Computed values

Task: estimate the r²SCAN result for LaSc₂AlN₄ in R3m.
Answer: enthalpy of formation -1.59 eV atom⁻¹

Q: What does HSE06 give for Cs₂Sn₂O₃ in R3̄m?
A: The enthalpy of formation is -1.42 eV atom⁻¹.

Task: estimate the MACE-MPA-0 (machine-learned potential) result for NbPd2Sn in Fm-3m.
Answer: enthalpy of formation -0.28 eV atom⁻¹

Task: estimate the r²SCAN result for YOsGe₃ in I4mm.
Answer: enthalpy of formation -0.45 eV atom⁻¹

Task: estimate the r2SCAN+D3(BJ)-ATM result for InB₄As₅ in Imm2.
Answer: enthalpy of formation 0.03 eV atom⁻¹

Q: What does r²SCAN give for Zn2AsI in I-42d?
A: The enthalpy of formation is -0.47 eV atom⁻¹.

Task: estimate the PBEsol result for CsRb₂TlCl₆ in R3.
Answer: enthalpy of formation -1.53 eV atom⁻¹

Task: estimate the PBEsol result for Ba₂SrRuSe₆ in I4/m.
Answer: enthalpy of formation -1.11 eV atom⁻¹

Q: What does rVV10 give for SnCdSeTe in Pmc2₁?
A: The enthalpy of formation is -0.35 eV atom⁻¹.

Task: estimate the LDA result for Ba₃HfTi₂O₉ in P3̄m1 (remark: doubtful: it includes the strain energy of another functional's geometry).
Answer: enthalpy of formation -3.64 eV atom⁻¹

Task: estimate the PBEsol result for CsRb₂Ir₃O₆ in Cm.
Answer: enthalpy of formation -0.86 eV atom⁻¹

Experimentally, Ag3AuSe2 (I4132) has a formation enthalpy of -77 kJ/mol (at 298 K, by galvanic cell measurements).
Task: estimate the PBEsol result for Ag₃AuSe₂ in R3̄c.
Answer: enthalpy of formation 0.01 eV atom⁻¹

Q: What does r2SCAN+rVV10 give for alpha-BaZrP2O8 in C2/m (remark: doubtful: it includes the strain energy of another functional's geometry)?
A: The enthalpy of formation is -3.17 eV atom⁻¹.

Q: What does r²SCAN give for KCa₄Sb₃ in P4/mmm?
A: The enthalpy of formation is -0.97 eV atom⁻¹.

Task: estimate the r²SCAN result for Sc3ZnGa3Ge2 in P-62m.
Answer: enthalpy of formation -0.59 eV atom⁻¹

Q: What does LDA give for VMoNi₁₀ in P1̄ (remark: doubtful: it includes the strain energy of another functional's geometry)?
A: The enthalpy of formation is -0.14 eV atom⁻¹.

Task: estimate the PET-MAD-S 1.6 (machine-learned potential) result for ordered PbSe₀.₂₅Te₀.₇₅ in Cmmm.
Answer: enthalpy of formation -0.55 eV atom⁻¹

Task: estimate the r2SCAN+D3(BJ)-ATM result for Zn₂HgO₃ in R3̄m.
Answer: enthalpy of formation -1.16 eV atom⁻¹

Task: estimate the LDA result for cesium tellurate in I4/mmm (remark: doubtful: it relaxed to a cell whose proportions differ from the given one's by over 8%).
Answer: enthalpy of formation -1.69 eV atom⁻¹

Task: estimate the HSE06+D3(BJ) result for Bi₄S₄I₃Cl in P3m1.
Answer: enthalpy of formation -0.66 eV atom⁻¹

Q: What does RPA@PBEsol give for VPt in Pm3̄m (remark: doubtful: it includes the strain energy of another functional's geometry)?
A: The enthalpy of formation is -0.30 eV atom⁻¹.

Q: What does LDA give for In₃GaAsP₃ in R3m?
A: The enthalpy of formation is -0.23 eV atom⁻¹.

Task: estimate the PET-OMat-S (machine-learned potential) result for Ga2PSb in C2/m.
Answer: enthalpy of formation -0.01 eV atom⁻¹

Task: estimate the PBEsol result for MgCdSn₂P₄ in I4̄.
Answer: enthalpy of formation -0.20 eV atom⁻¹